First-principles data

CoPd4Pt4 (Cm) by PET-OMat-S (machine-learned potential) => volume per atom 15.0 Å3/atom
CaMg3Ge8O20 (No. 6) by r²SCAN => volume per atom 10.3 Å3/atom
CoMg3Zn5 (No. 189) by r²SCAN => volume per atom 15.4 Å3/atom
Ag2GeS3 (No. 8) by PET-OMAD-S (machine-learned potential) => volume per atom 21.6 Å3/atom [measured: Ag2GeS3 (Cmc21): volume = 22.06 Å³/atom (diffraction)]
MgS (F-43m) by r²SCAN => volume per atom 22.7 Å3/atom [measured: MgS (Fm-3m): volume = 17.61 Å³/atom (diffraction)]
LiCdInTeSe2 (No. 1) by r²SCAN+D4 => volume per atom 28.8 Å3/atom
Mn3Pt4Ni4 (No. 71) by GGA-PBEsol => volume per atom 12.7 Å3/atom
NbMoPt4 (No. 47) by r²SCAN => volume per atom 15.5 Å3/atom
BeZn4Se3Te2 (No. 44) by GGA-PBEsol => volume per atom 23.3 Å3/atom
Mg2NiSi (No. 194) by PET-OMat-S (machine-learned potential) => volume per atom 15.9 Å3/atom
SrPbZr2Se6 (No. 31) by r²SCAN => volume per atom 26.6 Å3/atom
ordered LaIn0.5Ga0.5O3 (No. 14) by HSE => volume per atom 12.9 Å3/atom
magnesium orthovanadate (Mg3V2O8) (No. 166) by r²SCAN => volume per atom 10.9 Å3/atom
GePtO4 (No. 65) by HSE => volume per atom 10.0 Å3/atom
Y6PtZn5 (No. 65) by PET-MAD-S 1.6 (machine-learned potential) => volume per atom 22.3 Å3/atom
CaV2B6 (No. 71) by r²SCAN+rVV10 => volume per atom 9.6 Å3/atom
Bi2VSbO8 (No. 82) by r²SCAN => volume per atom 13.2 Å3/atom
Sr3Ga2P4 (No. 15) by GGA-PBEsol => volume per atom 24.3 Å3/atom
Pd2Au3CuSn6 (No. 164) by PET-OMat-S (machine-learned potential) => volume per atom 21.9 Å3/atom
ScAg3As2O8 (No. 12) by r²SCAN => volume per atom 13.4 Å3/atom
Pb3S2I2 (No. 12) by r²SCAN+SOC => volume per atom 35.8 Å3/atom
TiAlV2C4 (No. 12) by MACE-MPA-0 (machine-learned potential) => volume per atom 9.4 Å3/atom
Y2HfRh2 (No. 127) by r²SCAN => volume per atom 21.6 Å3/atom
Ca3Zn2Si4 (No. 12) by r²SCAN+rVV10 => volume per atom 20.7 Å3/atom
NbRu3Co2Al4 (No. 99) by MACE-MPA-0 (machine-learned potential) => volume per atom 13.5 Å3/atom
TiW3 (No. 166) by r²SCAN+rVV10+SOC => volume per atom 15.7 Å3/atom
HfSc2Pt2Ag3 (No. 38) by GGA-PBEsol => volume per atom 18.4 Å3/atom
ordered Fe3Al0.5In1.5Si3 (No. 1) by SevenNet-0 (machine-learned potential) => volume per atom 13.6 Å3/atom
Ta5Cu (No. 2) by GGA-PBEsol => volume per atom 16.8 Å3/atom
Ca2Ag8BiSb (No. 115) by HSE => volume per atom 21.6 Å3/atom
CaMgHg2Zn3S7 (Cm) by GGA-PBEsol => volume per atom 22.7 Å3/atom
Ta3RhPt2 (No. 123) by HISS => volume per atom 15.7 Å3/atom